Calculated properties

- C16H16FN3O4 in P-1: r2SCAN+rVV10 minimum H–O interatomic distance 1.00 Å, minimum H–N interatomic distance 1.01 Å, minimum C–H interatomic distance 1.08 Å, minimum C–N interatomic distance 1.31 Å, minimum C–O interatomic distance 1.34 Å, minimum C–F interatomic distance 1.35 Å
- Ta12W in R-3m: r²SCAN number of electrons in occupied 5d states per Ta atom 4.0, DOS-weighted average of E − EF over occupied Ta 5d states -1.82 eV, number of electrons in occupied 5d states per W atom 5.0, DOS-weighted average of E − EF over occupied W 5d states -2.22 eV
- TlCeHgSe3 in Cmcm: r2SCAN+rVV10 number of electrons in occupied 6s states per Tl atom 1.9, band center ε_6s − E_VBM of occupied Tl states -5.33 eV, number of electrons in occupied 6p states per Tl atom 0.9, number of electrons in occupied 5d states per Ce atom 1.8, number of electrons in occupied 4f states per Ce atom 1.3, band center ε_4f − E_VBM of occupied Ce states -0.26 eV
- YbRhSn in P-62m: r²SCAN volume per atom 20.8 Å^3/atom; vs observed: volume = 20.01 Å³/atom (diffraction)